Hf2 N3 Zr2 (001) (space group C2/m) by r²SCAN => E_surf 2.04 J m-2
Hf2 Ni1 (312) (space group I4/mcm), no spin by r²SCAN => E_surf 2.07 J m-2
CuGaGeS4 (space group I-4) by r²SCAN => volume per atom 20.1 A^3/atom
Mo6 Nd1 Te8 (space group R-3) by r2SCAN+rVV10 => transport spin polarization (negative if minority spins dominate) 0.00 %, Fermi velocity (RMS average) 1.52 10⁵ m/s, lowest plasma frequency ωp along any direction 1.16 eV, resistivity scaling figure of merit ρ0 × λ 51.9 10⁻¹⁶ Ω m², resistivity × electron MFP, best axis 38.3 10⁻¹⁶ Ω m², resistivity scaling figure of merit ρ0 × λ (worst axis) 63.1 10⁻¹⁶ Ω m²
Janus SnSeS (space group P3m1) by TASK => calculated band gap 1.66 eV [measured: SnSeS (alloy, P-3m1): band gap = 1.59 eV (nanostructure, diffuse reflectance)]
LaSnO (space group P4/nmm) by r²SCAN => volume per atom 23.4 A^3/atom
zinc-blende ZnSe (space group F-43m) by DD-r2SCANH with spin-orbit coupling => bandgap difference (lowest direct − fundamental, DD-r2SCANH) 0.00 eV
O7 Si2 Ti2 (space group C2/m) by harmonic phonons (r2SCAN, with PBEsol+U's Born charges) => frequency of the lowest-lying optic mode at the Brillouin-zone centre (r²SCAN, imaginary taken as negative) 122 cm^-1, highest Γ-point phonon frequency without LO-TO splitting (r2SCAN) 1185 cm^-1, min. cell-doubling phonon freq. (r2SCAN, imaginary as negative) 84 cm^-1, r2SCAN most negative phonon frequency (0 if no imaginary modes) 0 cm^-1, maximum phonon frequency (r2SCAN) 1250 cm^-1, centre of gravity of the r²SCAN vibrational density of states 477 cm^-1
Ca2 O6 Ru1 Y1 (space group Pc) by HSE06 => calculated Eg^dir 2.93 eV
Er6 S8 Y1 (space group Fm-3m) by r²SCAN => Drude plasma frequency calculated with r2SCAN 4.64 eV, r2SCAN resistivity of a square wire of width 8 nm at 300 K 39.0 micro-ohm cm, phonon contribution to the electrical resistivity at 77 K (Ziman formula) 5.21 micro-ohm cm, Drude momentum relaxation time at T = 300 K calculated with r²SCAN 7.9 fs, phonon-limited temperature coefficient of resistivity α (r2SCAN, 300 K) 0.358 % per K, resistivity anisotropy ρ_max/ρ_min (r2SCAN) 1.00
Y2Zn15Ga2 (space group R-3m), (10-10) surface by r²SCAN => vacuum work function 4.28 eV
Y2Au2Sn (space group P42/mnm) by r²SCAN => shear modulus 36 GPa, Young modulus 96 GPa